DFT results

C4H5N3O2 (P1), at 6 GPa by r2SCAN+D3(BJ) → lattice parameter a 3.395 angstrom, lattice constant b 5.328 angstrom, calculated density 1.990 g cm⁻³, nearest-neighbor distance averaged over all atoms 1.167 angstrom, shortest center-to-vertex distance in the H coordination polyhedron 1.074 angstrom, longest H bond length in the first coordination shell 1.083 angstrom [experimental value: C4H5N3O2 (P1): a = 3.898, b = 5.723, c = 6.267 Å (single crystal, 104.8 K, single-crystal X-ray diffraction, on the paper's own axes)]
ZnGaAlS4 (I-4), at 0.5 GPa by r2SCAN → lattice parameter a 5.283 angstrom, c 10.36 angstrom, calculated density 3.334 g cm⁻³, nearest-neighbor distance averaged over all atoms 2.272 angstrom, shortest center-to-vertex distance in the S coordination polyhedron 2.258 angstrom, longest S bond length in the first coordination shell 2.336 angstrom
Ba2In7Sn (P-4m2), -0.5% uniaxial strain along [110] by r2SCAN → lattice parameter a 5.069 angstrom, c 11.89 angstrom, calculated density 6.503 g cm⁻³, nearest-neighbor distance averaged over all atoms 3.091 angstrom, shortest center-to-vertex distance in the Sn coordination polyhedron 2.978 angstrom, longest Sn bond length in the first coordination shell 2.978 angstrom
SrTaH<sub>7</sub> (P2<sub>1</sub>/m, #11) by HSE06 → lattice parameter a 3.767 angstrom, lattice constant b 6.899 angstrom, c 6.894 angstrom, calculated density 5.133 g cm⁻³, nearest-neighbor distance averaged over all atoms 1.878 angstrom, angle β between the conventional lattice vectors a and c 95.68 deg
TiCu<sub>2</sub> (Cmcm, #63), +1.5% uniaxial strain parallel to [001] by r2SCAN → lattice parameter a 7.899 angstrom, lattice constant b 4.504 angstrom, c 4.443 angstrom, calculated density 7.352 g cm⁻³, nearest-neighbor distance averaged over all atoms 2.562 angstrom, shortest center-to-vertex distance in the Ti coordination polyhedron 2.562 angstrom
LaEuMn<sub>2</sub>O<sub>6</sub> (P4/mmm, #123) by PBEsol → lattice parameter a 3.816 angstrom, c 7.635 angstrom, calculated density 7.420 g cm⁻³, nearest-neighbor distance averaged over all atoms 2.061 angstrom
Y<sub>5</sub>S<sub>7</sub> (C2/m, #12) by r2SCAN → lattice parameter a 12.85 angstrom, lattice constant b 3.810 angstrom, c 11.61 angstrom, calculated density 4.042 g cm⁻³, nearest-neighbor distance averaged over all atoms 2.716 angstrom, angle β between the conventional lattice vectors a and c 104.7 deg [experimental value: density 4.18 g/cm³ (X-ray)]
BaCaCdSb2 (Cmc21), +3% uniaxial strain along [100] by HSE06 → lattice parameter a 4.901 angstrom, lattice constant b 18.56 angstrom, c 7.435 angstrom, calculated density 5.237 g cm⁻³, nearest-neighbor distance averaged over all atoms 3.094 angstrom, shortest center-to-vertex distance in the Ca coordination polyhedron 3.181 angstrom
ordered Sc<sub>0.5</sub>Ga<sub>0.5</sub>N (P3m1, #156) by PBEsol → lattice parameter a 3.359 angstrom, c 5.235 angstrom, calculated density 4.633 g cm⁻³, nearest-neighbor distance averaged over all atoms 1.984 angstrom, shortest center-to-vertex distance in the Ga coordination polyhedron 1.943 angstrom, longest Ga bond length in the first coordination shell 2.013 angstrom
Pt<sub>4</sub>Ag<sub>2</sub>InGa (P4/mmm, #123) by r2SCAN → lattice parameter a 2.944 angstrom, c 29.80 angstrom, calculated density 15.18 g cm⁻³, nearest-neighbor distance averaged over all atoms 2.748 angstrom, shortest center-to-vertex distance in the Ag coordination polyhedron 2.873 angstrom, longest Ag bond length in the first coordination shell 2.944 angstrom
CaYAg<sub>2</sub>Ga<sub>4</sub> (Amm2, #38), -1.5% uniaxial strain parallel to [100] by r2SCAN → lattice parameter a 6.533 angstrom, lattice constant b 4.576 angstrom, c 10.40 angstrom, calculated density 6.660 g cm⁻³, nearest-neighbor distance averaged over all atoms 2.720 angstrom, shortest center-to-vertex distance in the Y coordination polyhedron 3.033 angstrom
VAlF<sub>5</sub> (Immm, #71) by r2SCAN → lattice parameter a 3.537 angstrom, lattice constant b 6.187 angstrom, c 7.595 angstrom, calculated density 3.455 g cm⁻³, nearest-neighbor distance averaged over all atoms 1.826 angstrom
RuWMoO8 (Cm), -1.5% biaxial strain in the (100) plane by PBEsol → lattice parameter a 20.42 angstrom, lattice constant b 3.768 angstrom, c 3.694 angstrom, calculated density 5.947 g cm⁻³, nearest-neighbor distance averaged over all atoms 1.839 angstrom, shortest center-to-vertex distance in the W coordination polyhedron 1.758 angstrom
Ti7CoCu8 (Pmm2) by r2SCAN → lattice parameter a 3.098 angstrom, lattice constant b 12.19 angstrom, c 5.821 angstrom, calculated density 6.816 g cm⁻³, nearest-neighbor distance averaged over all atoms 2.528 angstrom, shortest center-to-vertex distance in the Co coordination polyhedron 2.441 angstrom
Ta<sub>3</sub>CrAl<sub>2</sub>C<sub>2</sub> (P3m1, #156), biaxial ε<sub>∥</sub> = +1%, (0001) plane by r2SCAN → lattice parameter a 3.066 angstrom, c 13.42 angstrom, calculated density 10.23 g cm⁻³, nearest-neighbor distance averaged over all atoms 2.276 angstrom, shortest center-to-vertex distance in the Cr coordination polyhedron 2.002 angstrom, longest Cr bond length in the first coordination shell 2.002 angstrom
BiTeS (C2/m, #12), biaxial ε<sub>∥</sub> = +2%, (001) plane by PBEsol → lattice parameter a 15.12 angstrom, lattice constant b 4.351 angstrom, c 5.672 angstrom, calculated density 6.627 g cm⁻³, nearest-neighbor distance averaged over all atoms 2.714 angstrom, shortest center-to-vertex distance in the S coordination polyhedron 2.621 angstrom